Task: estimate the PBEsol result for K2PbSnBi2 (P3m1).
Answer: volume per atom 38.3 Å^3/atom

Task: estimate the rVV10 result for Mo3SSe4Te (Cm) (-3.6% biaxial strain parallel to (100)).
Answer: volume per atom 21.1 Å^3/atom

Task: estimate the PBEsol result for Hf2TiCoV4Ge4 (Amm2).
Answer: volume per atom 15.2 Å^3/atom

Task: estimate the PBEsol result for CsCoO2 (P4/nmm) (remark: not the ground state; doubtful: it relaxed to a cell whose proportions differ from the given one's by over 8%).
Answer: volume per atom 16.9 Å^3/atom

Task: estimate the r²SCAN+D3(BJ) result for TlGaO2Cl2 (C2/c).
Answer: volume per atom 18.6 Å^3/atom

Task: estimate the r2SCAN result for IrRu (Pm-3m).
Answer: volume per atom 14.7 Å^3/atom

Task: estimate the PET-OMat-S (machine-learned potential) result for LaScO2S (P4mm).
Answer: volume per atom 18.6 Å^3/atom

Task: estimate the r2SCAN result for Y2NiZnSi2 (Pmm2) (under 5 GPa pressure).
Answer: volume per atom 18.1 Å^3/atom

Task: estimate the PBEsol result for ordered HgS0.75Te0.25 (Cm).
Answer: volume per atom 27.4 Å^3/atom

Task: estimate the OFR2 result for MgCdZnSe3 (Imm2).
Answer: volume per atom 25.4 Å^3/atom

Task: estimate the rVV10 result for ordered V2Se0.75S0.25 (I4mm).
Answer: volume per atom 16.1 Å^3/atom

Task: estimate the MACE-MPA-0 (machine-learned potential) result for Mo3Co (Pm-3n).
Answer: volume per atom 14.7 Å^3/atom

Q: What does r2SCAN give for AgCu (Pm-3m)?
A: The volume per atom is 14.4 Å^3/atom.

Q: What does r2SCAN give for ordered InP0.5Sb0.5 (R3m)?
A: The volume per atom is 30.3 Å^3/atom.

Task: estimate the r2SCAN result for Ga2AlBSb4 (P3m1) (+2% biaxial strain parallel to (0001)).
Answer: volume per atom 27.2 Å^3/atom

Q: What does PBEsol give for CdZnSi2SbP3 (P1) (at 6 GPa)?
A: The volume per atom is 20.2 Å^3/atom.

Task: estimate the MACE-MPA-0 (machine-learned potential) result for Hf6N2O (P-31m).
Answer: volume per atom 15.4 Å^3/atom

Q: What does PBEsol give for AcZn2PAs2N2 (Fmm2)?
A: The volume per atom is 16.9 Å^3/atom.

Task: estimate the LDA result for NiPtAs2 (P-3m1).
Answer: volume per atom 15.4 Å^3/atom

Task: estimate the HISS result for ordered Ga0.8Al0.2As0.6Sb0.4 (R3m) (-1.2% biaxial strain parallel to (10-10)).
Answer: volume per atom 24.3 Å^3/atom

Q: What does vdW-DF3-opt2 give for In3BN4 (P-43m)?
A: The volume per atom is 12.6 Å^3/atom.

Q: What does r²SCAN+D3(BJ) give for C2ClNO (P-1) (remark: doubtful)?
A: The volume per atom is 17.3 Å^3/atom.

In experiments on NiGe (Pnma), the volume is 13.40 Å³/atom (diffraction).
Q: What does r2SCAN give for orthorhombic NiGe?
A: The volume per atom is 13.3 Å^3/atom.

Task: estimate the optB88-vdW result for CdGaSbTe (R3m) (+2.25% biaxial strain parallel to (0001)).
Answer: volume per atom 34.6 Å^3/atom